Simulation summary

Mo<sub>2</sub>Nb<sub>3</sub>Ta<sub>3</sub> [No. 166] by PET-OMat-S (machine-learned potential) → volume 17.5 A^3/atom
MnPbLi<sub>2</sub>Cl<sub>6</sub> [No. 148] by r2SCAN+rVV10 → volume 23.5 A^3/atom
PbCuEr [No. 186] by DFT (r2SCAN) → volume 22.2 A^3/atom
Sr2CuO3 [Immm] by DFT (r2SCAN) → volume 14.5 A^3/atom; vs experiment: volume 14.54 Å³/atom (diffraction)
ErLiS<sub>2</sub> [No. 166] by SevenNet-l3i5 (machine-learned potential) → volume 20.1 A^3/atom
ZnO [I4/m] by hybrid DFT (HSE06) → volume 14.3 A^3/atom; vs experiment: ZnO (P63mc): volume 11.90 Å³/atom (293 K, diffraction)
InAgMg<sub>2</sub>Se<sub>4</sub> [No. 121] by DFT (r2SCAN) → volume 27.1 A^3/atom
Sn<sub>6</sub>CuCo [No. 148] by DFT (PBEsol) → volume 22.6 A^3/atom
RuSc<sub>6</sub>Ge<sub>2</sub> [No. 189] by PET-MAD-S 1.6 (machine-learned potential) → volume 20.4 A^3/atom
RaNaAgSiS4 [C2] by PET-MAD-S 1.6 (machine-learned potential) → volume 24.9 A^3/atom
TaLaN<sub>2</sub>O [No. 11] by DFT (PBEsol) → volume 17.2 A^3/atom
Ni<sub>4</sub>PdMn [No. 2] by SevenNet-l3i5 (machine-learned potential) → volume 11.8 A^3/atom
Rh3PtAl4 [Pmmm] by hybrid DFT (HSE06) → volume 13.4 A^3/atom
Ni<sub>6</sub>Fe [No. 148] by MACE-MPA-0 (machine-learned potential) → volume 11.1 A^3/atom
Y<sub>2</sub>Ca<sub>3</sub>SrO<sub>6</sub> [No. 8] by DFT (r2SCAN) → volume 14.2 A^3/atom
ZnAl<sub>2</sub>Ga<sub>2</sub>RuSc<sub>3</sub> [No. 38] by vdW-DF → volume 18.5 A^3/atom